rock-salt SrTe, -2% strain applied along the [001] axis | GGA-PBEsol | lowest optical phonon frequency at Γ (imaginary shown as negative): 115.9 cm⁻¹ | orientation-averaged phonon thermal conductivity at 300 K: 10.19 W/mK | lattice contribution to the thermal conductivity normal to the c axis at 300 K: 9.087 W/mK | κL along the c axis at 300 K: 12.39 W/mK | mean phonon thermal conductivity κph at 300 K, excluding phonon-isotope scattering: 10.51 W/mK
hexagonal Al2RhTi in P-6m2 | r²SCAN | ΔHf: -0.55 eV atom⁻¹
defect chalcopyrite Al2ZnSe4, lattice parameters set to CdAl2Se4 values | DFT-LDA | elastic stiffness constant C33: 53.66 GPa | elastic stiffness constant C44: 33.93 GPa | Poisson's ratio (Voigt–Reuss–Hill average): 0.212 | longitudinal sound speed in the polycrystalline material: 3.956 km s⁻¹ | transverse elastic wave velocity in the polycrystal: 2.392 km s⁻¹ | θD from the mean sound velocity: 271.7 K
AlB2-type MgB2 in P6/mmm, P = 10 GPa | DFT-LDA (remark: without LO-TO splitting) | ω_max(Γ): 735 cm⁻¹
rhombohedral V2HfB6 in R-3m | WC | D(E) averaged from about 0.4 eV below to about 0.4 eV above EF: 0.397 states/eV per atom
wurtzite ZnS, -1% (11-20) biaxial strain | Stillinger-Weber (force field) | strain energy: 1.313 meV atom⁻¹ | half-trace of the in-plane stress tensor (compression negative): -1.077 GPa
WVC in I-4m2 | GGA-PBEsol | density: 11.75 g/cm^3 | average nearest-neighbor distance: 2.003 Å | lattice constant a: 4.165 Å | c: 8.039 Å | average of the 3 shortest interatomic distances from the V site: 2.057 Å
H-phase AlTi2C, P = 10 GPa | GGA-PBEsol | D(E) averaged from about 0.2 eV below to about 0.2 eV above EF: 0.335 states/eV per atom
3C-SiC, strained +5.4% in shear between [001] and [110] | PBE0 | calculated band gap: 2.63 eV [measured: unstrained SiC (3C, F-43m): band gap 2.36 eV (298 K)]
rock-salt TiN in Fm-3m | GGA-PBE | D(E) averaged from about 0.2 eV below to about 0.2 eV above EF: 0.427 states/eV per atom | average vF: 6.982 10⁵ m/s
InScN2 in R3m | PET-OMAD-S (machine-learned potential) | average volume per atom: 14.8 Å^3/atom
Al3As2Sb in I-4m2 | GGA-PBEsol (remark: doubtful) | mean clamped-ion dielectric constant: 10.72 | mean long-wavelength refractive index: 3.274
GaAs, strained +0.75% in shear between [110] and [001] | bond-order (force field) | strain energy: 0.191 meV atom⁻¹ | shear stress: 0.362 GPa
B1 YS, +0.8% (001) biaxial strain | rev-vdW-DF2 | calculated band gap: 0.00 eV [measured: unstrained YS (Fm-3m): band gap 0 eV (a metal, no gap)]
rhombohedral B2AsSb in R3m, -1.5% strain applied along the [0001] axis | PBE0@PBE | calculated band gap: 1.92 eV
MoP in P-6m2, at 2 GPa | PET-OMAD-S (machine-learned potential) | elastic stiffness constant C44: 167.8 GPa | Poisson's ratio (Voigt–Reuss–Hill average): 0.283 | longitudinal sound speed in the polycrystalline material: 7.106 km s⁻¹ | transverse elastic wave velocity in the polycrystal: 3.911 km s⁻¹ | θD from the mean sound velocity: 539.2 K [measured: MoP (hexagonal WC-type, P-6m2) at ambient pressure: Debye temperature 573 K (single crystal, calorimetric, specific heat)]
rhombohedral HgBeS2 in R3m, +3.6% strain applied along the [0001] axis | PET-OMat-S (machine-learned potential) | average volume per atom: 20.3 Å^3/atom
cubic CaF2 | DFT-LDA | average volume per atom: 12.7 Å^3/atom [measured: volume 13.58 Å³/atom (diffraction)]
galena (PbS) in Fm-3m, (001) plane strained biaxially by +3%, remaining dimensions unchanged | r²SCAN | calculated minimum direct band gap: 0.874 eV [measured: unstrained PbS (rocksalt, Fm-3m): smallest direct gap 0.41 eV (300 K)]
RuCuAl2 in P4/mmm | GGA-PBEsol | bulk elastic modulus: 171 GPa
tetragonal Mg2STe in P-4m2 | GGA-PBE | harmonic average of the effective mass of holes over crystal directions: 0.596 m0
trigonal SnAg2Au in P3m1 | r²SCAN | D(E) averaged from about 0.2 eV below to about 0.2 eV above EF: 0.270 states/eV per atom | directionally averaged bare plasma frequency: 8.247 eV | basal-plane Drude plasma energy ħω_p: 8.671 eV | c-axis Drude plasma frequency: 7.327 eV | direction-averaged ρλ: 9.748 10⁻¹⁶ Ω m² | in-plane ρλ product: 8.654 10⁻¹⁶ Ω m²
ZnSe, -1% strain applied along the [001] axis | HSE06@PBE | calculated band gap: 2.35 eV [measured: unstrained ZnSe (cubic, F-43m): band gap 2.67 eV (300 K)]
trigonal Ta2HfCN2 in P3m1 | PET-MAD-S 1.6 (machine-learned potential) | GH: 121.9 GPa | modulus of elasticity (Hill average): 311.9 GPa | elastic stiffness constant C11: 381.5 GPa | elastic stiffness constant C12: 139.5 GPa | elastic stiffness constant C13: 177.5 GPa | elastic stiffness constant C33: 373.4 GPa